Calculations on orthorhombic Lu$_{3}$NbO$_{7}$ in Cmcm, no. 63 with PBEsol (remark: without LO-TO splitting) yield a highest-frequency Γ mode without LO–TO splitting of 910 cm-1.
With BEEF-vdW, we obtain for monoclinic ZrHf$_{2}$S$_{2}$Se$_{4}$ in C2, no. 5 (remark: doubtful) an electron effective mass of 0.58 m_0.
With rVV10, we obtain for trigonal Ti$_{2}$ZrS$_{4}$Se$_{2}$ in P3m1, no. 156 ((0001)-plane biaxial strain: +1%, cell clamped out of plane) a density of states within about 0.2 eV of the Fermi energy of 0.207 states/eV per atom, a strain energy E$_{s}$ of 1.855 meV/atom and an avg. in-plane stress (+ = tension) of 1.376 GPa.
Measurements on AlP (phase not stated) find a band gap of 2.45 eV (approximate). Calculations on AlP in P42/mnm with GW (G₀W₀@r2SCAN) yield a calculated energy band gap of 2.8 eV.
Calculations on trigonal Bi$_{4}$Sb$_{2}$S$_{3}$ in P$\bar{3}$m1, no. 164 (+0.75% (0001) biaxial strain) with PET-OMat-S+D3(BJ) (machine-learned potential) yield a lowest zone-centre optic mode frequency (negative when imaginary) of 22.73 cm-1.
With rVV10, we obtain for Si2STeSe2 in Cm a formation energy from the elements of -0.3 eV/atom.
With r2SCAN, we obtain for tetragonal Ga$_{4}$Al$_{2}$P$_{3}$As$_{3}$ in P$\bar{4}$m2, no. 115 a volume of 22 Å³/atom.
With PBEsol, we obtain for Sr2TlInCl6 in R3 a hole eff. mass (directional harmonic avg.) of 5.153 m_0, a G$_{Hill}$ of 6.02 GPa, an aggregate Young's modulus Y (VRH) of 16.45 GPa, a c$_{11}$ of 34.20 GPa, a c$_{12}$ of 23.18 GPa and a c$_{13}$ of 16.67 GPa.
With PET-MAD-S 1.6 (machine-learned potential), we obtain for HgZn2SSe2 in P3m1 a formation energy from the elements of -0.7 eV/atom.
Calculations on orthorhombic Li$_{3}$ClI$_{2}$ in Imm2, no. 44 with HSE12s yield a calculated direct band gap of 5.277 eV.
With PBEsol, we obtain for HfNbMo2C4 in Cmmm a density of states within about 0.2 eV of the Fermi energy of 0.402 states/eV per atom, a G$_{Hill}$ of 201.5 GPa, an aggregate Young's modulus Y (VRH) of 499.3 GPa, a VRH Poisson's ratio of 0.239, a longitudinal sound speed in the polycrystalline material of 7.736 km s⁻¹ and a polycrystalline shear wave velocity of 4.530 km s⁻¹.
Calculations on La3Sb2Te in P-3m1 (on the lattice of Y3Sb2Te) with r2SCAN yield a ρ$_{ph}$(300 K) in the ab plane of 18.43 μΩ-cm, a phonon-limited resistivity along the c axis at 300 K of 18.02 μΩ-cm, a λ of 0.196 and a conduction-electron mean free path at 300 K of 13.68 nm.
Calculations on cubic ordered Al$_{0.75}$In$_{0.25}$Se in Pm$\bar{3}$m, no. 221 (under uniaxial strain of -0.8% in the [110] direction) with HSE06 (remark: without LO-TO splitting) yield a highest-frequency Γ mode without LO–TO splitting of 187 cm-1.
With r2SCAN, we obtain for orthorhombic SrSn$_{4}$Se$_{3}$S$_{2}$ in Immm, no. 71 a formation energy from the elements of -0.8 eV/atom.
Experiment gives unstrained Ta3Au (Pm-3n) a volume of 17.78 Å³/atom (diffraction). Calculations on A15 Ta3Au in Pm-3n (+1% biaxial strain in the (001) plane) with TM yield a volume of 18 Å³/atom.
With PET-MAD-S 1.6 (machine-learned potential), we obtain for fluorite-type PtAl2 in Fm-3m a lowest zone-centre optic mode frequency (negative when imaginary) of 231.8 cm-1.